At the r²SCAN level, Sr2Ti2As2OF2 (space group I4/mmm) shows a mean atomic volume of 17.7 A^3/atom.

At the r²SCAN+D3(BJ) level, V8SeS3 (space group I4mm, No. 107) shows a mean atomic volume of 14.4 A^3/atom.

According to PBEsol, Mn5Co6Ge (space group Immm) has a mean atomic volume of 11.2 A^3/atom.

At the r²SCAN+SOC level, TaPd2Cu (space group P4/mmm) shows a mean atomic volume of 14.7 A^3/atom.

According to MACE-MPA-0 (machine-learned potential), HfNbNi2Si4 (space group P4mm) has a mean atomic volume of 14.5 A^3/atom.

At the r²SCAN level, Zr4Zn6AlSn5 (space group Fmmm) shows a mean atomic volume of 19.1 A^3/atom.

According to vdW-DF2, HfCoSi (space group Pnma, No. 62) has a mean atomic volume of 15.2 A^3/atom.

At the r²SCAN level, HfZrNiSi3 (space group Pm, No. 6) shows a mean atomic volume of 16.0 A^3/atom.

According to PBEsol, FeCoPt4Ni2 (space group I4/mmm, No. 139) has a mean atomic volume of 13.0 A^3/atom.

According to PET-OMat-S (machine-learned potential), Ta4GeSi (space group P4/mcc, No. 124) has a mean atomic volume of 16.6 A^3/atom.

According to SevenNet-0 (machine-learned potential), potassium hexabromoiridate(IV) (space group C2/m, No. 12) has a mean atomic volume of 33.5 A^3/atom.

According to PBEsol, CrCo3Rh5 (space group Imm2) (remark: doubtful) has a mean atomic volume of 12.2 A^3/atom.

According to rev-vdW-DF2, SeS7 (space group P1, No. 1) has a mean atomic volume of 24.7 A^3/atom.

According to SevenNet-0 (machine-learned potential), LaFeSi2 (space group P21/m, No. 11) has a mean atomic volume of 17.9 A^3/atom.

According to r²SCAN, Ti3VO8 (space group Immm, No. 71) has a mean atomic volume of 10.3 A^3/atom.

According to r²SCAN+D3(BJ), Nb2WSeS5 (space group Cm) has a mean atomic volume of 19.7 A^3/atom.

At the rev-vdW-DF2 level, Sr2FeO3Br (space group P4/nmm, No. 129) shows a mean atomic volume of 16.7 A^3/atom. Experimentally, it has a volume of 16.72 Å³/atom (diffraction).

At the r²SCAN level, trirutile Cr2WO6 (remark: not the ground state) shows a mean atomic volume of 10.3 A^3/atom. Experiment gives it a volume of 10.35 Å³/atom (diffraction).

At the PET-OMAD-S+D3(BJ) (machine-learned potential) level, CdHg4S2Se3 (space group Imm2, No. 44) shows a mean atomic volume of 26.4 A^3/atom.

At the MACE-MPA-0 (machine-learned potential) level, K2Mg2Si2O7 (space group P-31m, No. 162) shows a mean atomic volume of 11.8 A^3/atom.

At the r²SCAN level, In5N2AsSb2 (space group Cm, No. 8) shows a mean atomic volume of 24.5 A^3/atom.

According to PBEsol, AgCuF6 (space group R-3, No. 148) has a mean atomic volume of 13.4 A^3/atom.

At the EAM (force field) level, TiCu2Al4 (space group R3m) shows a mean atomic volume of 15.7 A^3/atom.

According to EAM (force field), W2Pt3Pd (space group Pmm2, No. 25) has a mean atomic volume of 16.1 A^3/atom.

According to HSE06, Nb5Fe (space group C2/m) has a mean atomic volume of 17.1 A^3/atom.

At the PBEsol level, MgCd3SSe3 (space group P1, No. 1) shows a mean atomic volume of 26.8 A^3/atom.

According to mBEEF, CsZnCdBO3Cl2 (space group R3) has a mean atomic volume of 25.4 A^3/atom.

According to PET-OMat-S (machine-learned potential), LaFe2Si (space group R-3m, No. 166) has a mean atomic volume of 18.5 A^3/atom.

According to rev-vdW-DF2, AuAlS2 (space group Ibam, No. 72) has a mean atomic volume of 21.4 A^3/atom.

At the r²SCAN level, La2Ni3Si2 (space group C2/m, No. 12) shows a mean atomic volume of 17.8 A^3/atom. When La2Ni3Si2 (P21/c) is measured, the volume is 18.65 Å³/atom (293 K, diffraction).

At the PBEsol level, KNaPH (space group P3m1) shows a mean atomic volume of 22.3 A^3/atom.

At the r²SCAN+D3(BJ) level, Mg2Zn3S5 (space group I-4m2, No. 119) shows a mean atomic volume of 20.5 A^3/atom.